Q: What does PW91 give for TaSi (#221)?
A: The atomic volume is 15.8 Å³ per atom.

Task: estimate the DFT (PBEsol) result for Al3NP2 (#156).
Answer: atomic volume 16.8 Å³ per atom

Task: estimate the DFT (r2SCAN) result for 4H-silver (#194) (-4.5% (0001) biaxial strain).
Answer: atomic volume 16.3 Å³ per atom
Experiment gives unstrained Ag (P63/mmc) a volume of 18.04 Å³/atom (diffraction).

Task: estimate the optB88-vdW result for L12 ZrIr3.
Answer: atomic volume 15.7 Å³ per atom
Experiment gives it a volume of 15.33 Å³/atom (diffraction).

Q: What does DFT (PBEsol) give for zinc-blende BeSe (F-43m)?
A: The atomic volume is 16.9 Å³ per atom.

Q: What does DFT (LDA) give for HfSnS4 (#82) (remark: doubtful: it relaxed to a cell whose proportions differ from the given one's by over 8%)?
A: The atomic volume is 25.4 Å³ per atom.

Task: estimate the DFT (PBEsol) result for CdZnSe2 (#115) (P = 4 GPa).
Answer: atomic volume 23.7 Å³ per atom

Task: estimate the DFT (PBE) result for Pb2TeSe (P4/mmm).
Answer: atomic volume 32.8 Å³ per atom